DFT results

RaCd2As2 (space group P-3m1) / DFT (PBEsol) / volume: 27.8 Å³ per atom
B8 AlP, carbon at the phosphorus position, 1 out of 18 / r²SCAN+D3(BJ) (remark: doubtful: it includes the strain energy of another functional's geometry) / energy of substitution: 2.17 eV
Ni-Cu-Al compound Ni<sub>2</sub>CuAl<sub>2</sub> (space group P3m1, trigonal) / SevenNet-l3i5 (machine-learned potential) / volume: 13.5 Å³ per atom
Ta-Co compound Ta<sub>2</sub>Co (space group I4/mcm, tetragonal), bismuth at the tantalum position, 1 out of 16 / OFR2 (remark: doubtful: it includes the strain energy of another functional's geometry) / energy of substitution: 1.78 eV
Nowotny–Juza LiZnAs / HISS+SOC / computed minimum direct energy gap: 1.786 eV; vs experiment: band gap 1.51 eV (300 K, optical absorption edge)
Mg-Y-Ag-Zn compound Mg<sub>3</sub>Y<sub>3</sub>AgZn<sub>2</sub> (space group P31m, trigonal), neutral zinc on the yttrium site, 27-atom supercell, elemental reference states / HSE06 hybrid DFT (remark: doubtful: it includes the strain energy of another functional's geometry) / formation energy E<sub>f</sub>: 1.45 eV
CmO (space group Fm-3m, cubic) / PBEsol+U (remark: not the ground state) / net magnetization: 3.48 μB per atom
Ga5N2PAs2 (space group R3m), (11-20) surface, 3.6 Å film / HSEsol / VBM depth below vacuum: 6.12 eV
NiMnCaP2 (space group I-4m2), neutral v_Ca, 25-atom cell / HISS / average DOS within approximately ±0.4 eV of the Fermi level: 0.222 states/eV per atom
palladium zinc fluoride PdZn<sub>2</sub>F<sub>6</sub> (space group P-31m, trigonal), neutral xenon interstitial defect, 27-atom supercell, elemental reference states / r2SCAN meta-GGA (remark: doubtful: a missing or small moment may come from starting with too little spin, or none) / formation energy E<sub>f</sub>: 2.57 eV
tetragonal HfO<sub>2</sub>, gadolinium at the hafnium position, 1 out of 8 / PBEsol+U / net spin magnetization integrated over the cell: 6 μB / largest local spin magnetic moment μ<sub>spin</sub>: 6.834 μB
Mg-Pd-Al compound Mg<sub>2</sub>Pd<sub>5</sub>Al (space group Pbam, orthorhombic), (100) facet, 8.1 Å thin film / HSE06 hybrid DFT / computed energy gap: 0.00 eV
CdHgSSe (space group Pmn21) / TPSS (remark: doubtful: it includes the strain energy of another functional's geometry) / E<sub>f</sub>: -0.35 eV atom⁻¹
ordered AgAlSe<sub>1.5</sub>Te<sub>0.5</sub> (space group C2, monoclinic), antimony at the tellurium position, 1 out of 4 / r2SCAN meta-GGA / computed width of the largest electronic gap close to E<sub>F</sub>: 1.002 eV / computed electronic gap between occupied and empty levels: 0.405 eV
α-Zn3P2 (space group P42/nmc), Bi substituting for Zn (site 3 of 3), 1 in 24 / r2SCAN meta-GGA / energy of substitution: 2.30 eV
TiNb2 (space group Cmcm), (001) surface, 7.1 Å film / DFT (PBEsol) / work function φ: 4.75 eV
Fe-Pd compound FePd<sub>3</sub> (space group I4/mmm, tetragonal), neutral vacancy on the palladium sublattice (site 3 of 3), 32-atom cell, Pd-rich growth conditions / DFT (PBEsol) / formation energy E<sub>f</sub>: 1.61 eV
cesium uranium oxide Cs<sub>2</sub>U<sub>2</sub>O<sub>7</sub> (space group C2/m, monoclinic), neutral vacancy on the oxygen sublattice (4-fold site), supercell of 33 atoms / r2SCAN meta-GGA / largest local spin magnetic moment μ<sub>spin</sub>: 1.119 μB
TeO3 (space group R-3c), Mn substituting for Te, 25% Mn / r²SCAN+rVV10 / computed width of the largest electronic gap close to E<sub>F</sub>: 1.156 eV / computed electronic gap between occupied and empty levels: 0.000 eV; vs experiment: undoped TeO3 (R-3c): optical gap 3.1 eV (at an unstated temperature, by diffuse reflectance)
Re-Au compound ReAu<sub>5</sub> (space group Amm2, orthorhombic) / r2SCAN meta-GGA / volume: 17.1 Å³ per atom
iron cobalt germanide Fe<sub>2</sub>Co<sub>3</sub>Ge (space group P-3m1, trigonal), neutral cobalt on the iron site, supercell of 36 atoms / r2SCAN meta-GGA (remark: doubtful: the result may have an error that comes from the set-up or the analysis) / average outward relaxation of the first-neighbor shell around the defect: -0.002 Å
NaLi<sub>4</sub>NBr<sub>2</sub> (space group R-3m, rhombohedral), neutral vacancy on the lithium sublattice (6-fold site), 32-atom supercell, elemental reference states / PET-OMat-S (machine-learned potential) / formation energy E<sub>f</sub>: 1.17 eV
Ca-Zn-Al compound Ca<sub>2</sub>Zn<sub>3</sub>Al (space group Cm, monoclinic), (010) facet, 4.5 Å thin film / DFT-LDA / work function φ: 3.30 eV
Hf-Pt-Pd compound HfPt<sub>3</sub>Pd<sub>4</sub> (space group Immm, orthorhombic), (010) facet, 6.0 Å thin film / r2SCAN meta-GGA / average nearest-neighbour interatomic distance: 2.722 Å / film thickness (nucleus to nucleus): 4.012 Å / minimum interatomic distance: 2.697 Å